We ran DFT-PBEsol on HfTiN2 (P-6m2, no. 187) and found that its average volume per atom is 10 A^3/atom.
We ran DFT-PBE on hexagonal close-packed zirconium (+1.5% (10-10) biaxial strain) and found that its average volume per atom is 24 A^3/atom. Experiment gives unstrained Zr (P63/mmc) a volume of 23.28 Å³/atom (diffraction).
When Hf3TiO8 (I-42m) (+1.2% uniaxial strain along [110]) is calculated with DFT-PBE, the directionally averaged hole effective mass (harmonic mean) is 1.686 m0, the strain energy per atom is -0.050 meV per atom and the uniaxial stress (+ tensile, − compressive) is -0.040 GPa.
We ran DFT-r2SCAN on cesium hexaiodostannate(IV) double perovskite (-1% strain applied along the [001] axis) (remark: without LO-TO splitting) and found that its maximum zone-center phonon frequency (no LO-TO splitting) is 160 cm⁻¹.
We ran DFT-PBE on zincblende aluminium phosphide and found that its static k value is 10. In the lab, it shows a static permittivity of 9.8 (zincblende, 298 K).
When MnVAsP (P3m1) (at 4.5 GPa) is calculated with optB86b-vdW, the magnetic moment is 0.3 μ_B/atom.
We ran non-SCC DFTB (tight binding) on quartz (silicon dioxide) (P3221, no. 154) (-2% (0001) biaxial strain) (remark: without LO-TO splitting) and found that its maximum zone-center phonon frequency (no LO-TO splitting) is 1170 cm⁻¹. Experimentally, unstrained SiO2 (P3221) has a highest zone-centre phonon of 1157 cm⁻¹ (1.5 K, infrared reflectivity fit).
When YPt5 (P6/mmm, no. 191) is calculated with SevenNet-0 (machine-learned potential), the E_f is -0.7 eV/atom.
When cesium manganese iodide (P63/mmc, no. 194) (+3% biaxial strain in (0001), no Poisson relaxation) is calculated with DFT (LDA), the magnetic moment is 0.0 μ_B/atom.
We ran DFT-PBE on Ga2PAs (P3m1, no. 156) and found that its elastic stiffness coefficient c33 is 154.7 GPa, its elastic stiffness coefficient c44 is 36.68 GPa, its Poisson's ratio from the Hill-averaged bulk and shear moduli is 0.231, its empirically predicted hardness H_V is 6.770 GPa, its longitudinal wave velocity of the polycrystalline aggregate is 5.287 km/s and its speed of sound (shear waves, polycrystal) is 3.129 km/s.
We ran rVV10 on SnGeSSe (Pm, no. 6) (+1.5% (001) biaxial strain) and found that its average volume per atom is 26 A^3/atom.
When W3MoO12 (P4/mmm, no. 123) (-3% strain along [001], no Poisson relaxation) is calculated with SevenNet-l3i5 (machine-learned potential), the strain energy per atom is 25.42 meV per atom and the uniaxial stress (+ tensile, − compressive) is -19.73 GPa.
When Ba2SrTi3O9 (Cm, no. 8) is calculated with rigid-ion Morse (force field) (remark: doubtful), the G_VRH is 89.51 GPa, the VRH-averaged elastic modulus E is 227.3 GPa, the Poisson's ratio from the Hill-averaged bulk and shear moduli is 0.270, the longitudinal wave velocity of the polycrystalline aggregate is 7.044 km/s, the speed of sound (shear waves, polycrystal) is 3.956 km/s and the Θ_D (elastic) is 563.5 K.
When Ge2Sn3SiN8 (Pm, no. 6) (+1.5% biaxial strain in (100), no Poisson relaxation) is calculated with DFT-PBE, the strain energy per atom is 6.343 meV per atom and the mean biaxial stress (tension positive) is 4.788 GPa.
When SnSi7 (P-4m2, no. 115) is calculated with GFN1-xTB (tight binding), the average volume per atom is 23 A^3/atom.
We ran SevenNet-0 (machine-learned potential) on L10 iron platinum (-1.6% (001) biaxial strain) (remark: without LO-TO splitting) and found that its maximum zone-center phonon frequency (no LO-TO splitting) is 136 cm⁻¹.
When MnFe10Cu4Ge5 (R-3m, no. 166) is calculated with DFT-PBE, the magnetic moment is 1.0 μ_B/atom.
When TaW4Mo3 (Cmmm, no. 65) is calculated with DFT-PBEsol, the near-Fermi-level density of states (DOS, window half-width ≈ 0.2 eV) is 0.459 states/eV per atom.
We ran SevenNet-l3i5 (machine-learned potential) on PbTaCSn (P3m1) (remark: without LO-TO splitting) and found that its maximum zone-center phonon frequency (no LO-TO splitting) is 642 cm⁻¹.
We ran DFT-PBEsol on CuPt-ordered GaAlAs2 (+1.5% strain along [0001], no Poisson relaxation) and found that its average electron effective mass is 0.05 m0.
When TaNbP2 (P3m1, no. 156) is calculated with SevenNet-0 (machine-learned potential) (remark: doubtful: it relaxed to a cell whose proportions differ from the given one's by over 8%), the average volume per atom is 18 A^3/atom.
When Co2Pd (P-3m1, no. 164) (+0.75% strain applied along the [0001] axis) is calculated with DFT-PBE, the lattice constant a is 2.624 Å, the c lattice constant is 6.349 Å, the volumetric mass density is 9.836 g/cc, the average nearest-neighbor distance ⟨d_NN⟩ is 2.498 Å, the shortest bond length from Pd to its first coordination sphere is 2.624 Å and the distance from palladium to the furthest atom in its first coordination sphere is 2.689 Å.
When TaNbO5 (I4mm, no. 107) is calculated with DFT-PBE, the E_f is -2.6 eV/atom.
When MgMnO2 (R-3m, no. 166) is calculated with DFT-PBE (remark: not the ground state; doubtful), the theoretical energy band gap is 0.6 eV.
When copper aluminum telluride (I-42d, no. 122) (+2.4% strain applied along the [110] axis) is calculated with DFT-PBE (remark: without LO-TO splitting), the maximum zone-center phonon frequency (no LO-TO splitting) is 302 cm⁻¹.
We ran PBE+D3(BJ) on In2SeS (P-6m2, no. 187) and found that its average electron effective mass is 0.10 m0.
We ran DFT-PBE on TmScNiSi2 (C2/m, no. 12) and found that its lattice constant a is 10.02 Å, its lattice constant b is 4.040 Å, its c lattice constant is 9.608 Å and its conventional unit-cell parameter β is 117.7 °.
We ran DFT-PBEsol on CsCl-type TiZn (remark: without LO-TO splitting) and found that its maximum zone-center phonon frequency (no LO-TO splitting) is 232 cm⁻¹.
When HfZr3O8 (P2, no. 3) is calculated with SevenNet-0 (machine-learned potential), the G_VRH is 62.29 GPa, the VRH-averaged elastic modulus E is 164.5 GPa, the Poisson's ratio from the Hill-averaged bulk and shear moduli is 0.320, the longitudinal wave velocity of the polycrystalline aggregate is 6.134 km/s, the speed of sound (shear waves, polycrystal) is 3.154 km/s and the Θ_D (elastic) is 449.3 K.
We ran DFT-PBE on SrCoTl4 (Cmcm, no. 63) and found that its average volume per atom is 26 A^3/atom.
When NaLaHf2O6 (P4/mmm, no. 123) is calculated with optB88-vdW (remark: doubtful: differences from other cells or methods may come from unequal k-meshes, smearings or other settings), the average electron effective mass is 0.83 m0.
We ran DFT-PBE on Co4TiAl3 (Im-3m, no. 229) and found that its near-Fermi-level density of states (DOS, window half-width ≈ 0.2 eV) is 0.518 states/eV per atom, its spin polarisation of the electronic states near the Fermi level is 52.42 % and its largest on-site spin moment is 0.281 Bohr magnetons.